DFT results

crystal, symmetry, system, functional, remark, result, experiment
hcp Ag, -, "(10-11) slab, 10.9 Å film", BLYP, -, DOS within ~0.2 eV of E_F 0.285 states/eV per atom, -
La2CoPtO6, P21/c, -, DFT (PBEsol), -, polycrystalline shear modulus in the Voigt-Reuss-Hill approximation 42.89 GPa; E_VRH 119.1 GPa; largest local spin magnetic moment μ_spin 2.356 μ_B; ν_H 0.388; polycrystalline longitudinal sound velocity 5.253 km/s; transverse sound velocity v_t of the polycrystalline aggregate 2.247 km/s, "ordered moment = 2.8 μB (monoclinic double perovskite, for Co, 12 K, neutron powder diffraction)"
monoclinic Ti4GaGe7, C2, "V_Ge^0 defect (site 2 of 5), 48-atom cell", DFT (r2SCAN), -, maximum host-atom displacement 0.159 angstrom, -
tetragonal SbVO4, I41md, -, DFT (r2SCAN), -, length of lattice vector a 6.515 angstrom; unit-cell edge length c 6.212 angstrom, -
hexagonal SrCaNi4Sn2, P-6m2, "In_Sn defect, 1 in 8", SevenNet-l3i5 (machine-learned potential), -, substitution energy 0.63 eV, -
triclinic Ba2Ag4Sn2SeS5Te2, P1, -, DFT (r2SCAN), doubtful: it includes the strain energy of another functional's geometry, E_form -0.82 eV/atom, -
monoclinic V5Mo, C2/m, "(010) slab, 8.5 Å film", DFT (r2SCAN), -, γ_surf 2.69 J m⁻², -
cubic TaIrZn2, F-43m, -, MGGAC, doubtful: the gap is so narrow that the bands may be inverted, harmonic average of the effective mass of holes over crystal directions 0.544 m0, -
monoclinic Sr2Pt2In, C2/c, -, hybrid DFT (HSE06), -, DOS within ~0.2 eV of E_F 0.297 states/eV per atom, -
trigonal Ga2AlN3, P31m, "V_Ga^0 defect (site 2 of 2), 36-atom cell", DFT (r2SCAN), -, total spin magnetic moment of the cell 3 μ_B; largest local spin magnetic moment μ_spin 0.598 μ_B, -
orthorhombic BaSr2O3, Immm, "(100) slab, 7.4 Å film", DFT (PBEsol), -, VBM depth below vacuum 3.01 eV, -
rhombohedral Sc4Pd2AgGa, R-3m, "Ag_Sc^0 defect (14-fold site), 32-atom cell", DFT (r2SCAN), -, average outward breathing displacement of the defect's nearest neighbours 0.005 angstrom; maximum host-atom displacement 0.178 angstrom, -